DFT results

crystal	space group	case	experiment	functional	remark	result
MgHgS2	R3m	-	-	DFT (PBEsol)	doubtful: two programs disagree under PBEsol	lattice thermal conductivity at room temperature, averaged over x, y and z 3.676 W/mK; lattice thermal conductivity κ<sub>L</sub> along c at room temperature 2.039 W/mK; average κ<sub>L</sub> at room temperature (isotopically pure) 3.726 W/mK
monoclinic Pd1 Pt1 Se4	#12	+0.75% isotropic strain within the (100) plane	-	PBEsol+DMFT	-	max. long-lived d moment (PM state) 0.041 Bohr magnetons; maximum equal-time d-shell moment 0.951 Bohr magnetons; quasiparticle mass enhancement 1.029
scheelite-type calcium molybdate	-	+3% isotropic strain within the (110) plane	unstrained CaMoO4 (I41/a): volume = 12.98 Å³/atom (diffraction)	DFT (PBEsol)	-	V/N 13 Å^3/atom
trigonal Cd3 Hg3 Se5 Te1	#156	-	-	PET-MAD-S 1.6 (machine-learned potential)	-	c<sub>44</sub> 10.48 GPa; ν<sub>VRH</sub> 0.367; isotropic aggregate V<sub>P</sub> 3.071 km s⁻¹; polycrystalline shear wave velocity 1.409 km s⁻¹; θ<sub>D</sub>^el 151.6 K
wurtzite magnesium selenide	-	-	-	WC	doubtful: it includes the strain energy of another functional's geometry	total energy with respect to the NiAs structure type 35.14 meV atom⁻¹
monoclinic Ag1 S1 Sb1	#12	under 1.5 GPa	-	SCAN+rVV10	-	V/N 23 Å^3/atom
orthorhombic C1 Mo1 N2 Ta2	#40	-	-	DFT (r2SCAN)	-	average DOS within approximately ±0.4 eV of the Fermi level 0.197 states/eV per atom
orthorhombic La2 N1 O3 Pt2	#69	-	-	DFT (PBEsol)	-	θ<sub>D</sub>^el 313.8 K
tetragonal Cu1 W1	#123	same cell size and shape as WIr	-	DFT-LDA	-	resistivity–mean free path product in the basal plane 6.396 10⁻¹⁶ Ω m²; ρλ figure of merit for c-axis transport 9.948 10⁻¹⁶ Ω m²
monoclinic Al1 Lu2 O6 Sn3	#12	-	-	DFT (r2SCAN)	-	E<sub>f</sub> -2.5 eV atom⁻¹
tetragonal Cs2 H5 K1 O1 Zr1	#107	+1% strain along [100], no Poisson relaxation	-	DFT (r2SCAN)	-	strain energy per atom 0.232 meV atom⁻¹; uniaxial stress σ (positive in tension) 0.353 GPa
stannite BeCu<sub>2</sub>SnS<sub>4</sub>	-	-	-	HSE12	-	theoretical band gap 1.8 eV
trigonal C4 Hf1 Mo1 Si2	#156	-	-	hybrid DFT (HSE06)	doubtful: the average over energy may be far from the value at the Fermi level itself, and can even change the other way	average DOS within approximately ±0.2 eV of the Fermi level 0.263 states/eV per atom
tetragonal Al4 Nb2 Y1	#139	-	-	DFT (PBEsol)	-	V/N 18 Å^3/atom
tetragonal Cd5 Se4 Te1	#87	-	-	DFT (r2SCAN)	-	E<sub>f</sub> -0.6 eV atom⁻¹
ThCr2Si2-type LaCo<sub>2</sub>P<sub>2</sub>	-	-	ordered moment = 0.46 μB (single crystal, for Co, 2 K, spontaneous magnetisation per Co)	AM05	-	average DOS within approximately ±0.2 eV of the Fermi level 0.750 states/eV per atom; spin polarization around the Fermi energy 31.95 %; largest atomic spin magnetic moment 0.448 Bohr magnetons
Pb2Sn2HgTe5	Cm	-	-	DFT (PBEsol)	-	minimum optical phonon frequency ω<sub>min</sub> at the Γ point (imaginary modes negative) 16.25 cm-1
tetragonal Ga1 Pt4 Sn1	#123	-	-	MACE-MPA-0 (machine-learned potential)	-	V/N 18 Å^3/atom
tetragonal Ru6 Ta1 W1	#123	-	-	DFT (PBEsol)	-	E<sub>f</sub> -0.1 eV atom⁻¹
Sc2AuAg3	P4mm	-	-	PET-OMat-S (machine-learned potential)	-	c<sub>44</sub> 49.12 GPa; ν<sub>VRH</sub> 0.314
Mg3Cd3Se5Te	P3m1	-0.8% uniaxial strain along [0001]	-	hybrid DFT (HSE06)	-	average transverse strain 0.241 %
monoclinic Al1 As4 Ga1 In4 P2	#8	-0.75% isotropic strain within the (001) plane	-	hybrid DFT (HSE06)	-	V/N 25 Å^3/atom
monoclinic Ga1 O8 V3	#8	ε_[010] = -2.4%, uniaxial	-	PBEsol+SOC	-	net magnetization 0.2 μ_B/atom
TiIrP	P-62m	-	-	DFT (PBEsol)	-	E<sub>f</sub> -1.1 eV atom⁻¹